PBE gives In2GaAl3N6 (Cm) (-1.5% biaxial strain in the (001) plane) a unit cell dimension a of 11.93 Å, a lattice parameter b of 3.224 Å, a c of 7.879 Å, a density of 5.251 g/cm³, a mean NN distance of 1.945 Å and a minimum distance from In to its nearest neighbors of 2.097 Å.

PET-OMat-S (machine-learned potential) predicts that tetragonal MnFeIr3Ni3 (P-4m2) (remark: without LO-TO splitting) has a maximum zone-center phonon frequency (no LO-TO splitting) of 249 cm^-1.

HSE06@PBE gives SnSi6Ge7 (C2) (-1% biaxial strain in the (100) plane) a calculated E_gap of 0.95 eV.

PBE predicts that cubic Si3As4 (P-43m) has a density of 4.115 g/cm³, a mean NN distance of 2.427 Å, a unit cell dimension a of 5.371 Å and an average distance from the Si site to its 4 nearest neighbors of 2.427 Å.

PBE gives trigonal RuCoNi (P3m1) ((0001) in-plane biaxial strain of +3%, no out-of-plane cell relaxation) a calculated E_gap of 0.00 eV.

r2SCAN+D3(BJ) gives monoclinic AlB4N3As2 (Cm) (pressure: 4 GPa) a calculated lowest direct bandgap of 1.283 eV.

PET-OMat-S (machine-learned potential) predicts that orthorhombic MnCu7Sb4 (Amm2) has an enthalpy of formation of 0.01 eV atom⁻¹.

r2SCAN+rVV10 gives orthorhombic SnO (Cmce) a mean atomic volume of 17.6 Å³/atom. As measured, SnO (P4/nmm) has a volume of 17.48 Å³/atom (diffraction).

r2SCAN gives tetragonal Ba2ScTaO6 (P4/mmm) (remark: doubtful) a hole eff. mass (directional harmonic avg.) of 1.579 m₀.

PBE predicts that CoFe3 (P4/mmm) (-0.75% biaxial strain in the (001) plane) has an average DOS within approximately ±0.2 eV of the Fermi level of 0.643 states/eV per atom, a mean Fermi velocity ⟨vF⟩ of 3.227 10⁵ m/s, a spin polarisation near the Fermi level of 8.15 % and a maximum site-projected spin moment of 2.578 μB.

r2SCAN gives TaV4WC6 (P-6) (+0.8% biaxial strain in the (0001) plane) a strain perpendicular to the (0001) plane of -0.335 %.

PBEsol gives monoclinic Pb2Ge3Si3 (Cm) a density of 5.866 g/cm³, a mean NN distance of 2.464 Å, a unit cell dimension a of 13.67 Å, a lattice parameter b of 4.136 Å, a c of 7.278 Å and a β angle of the conventional unit cell of 99.56 deg.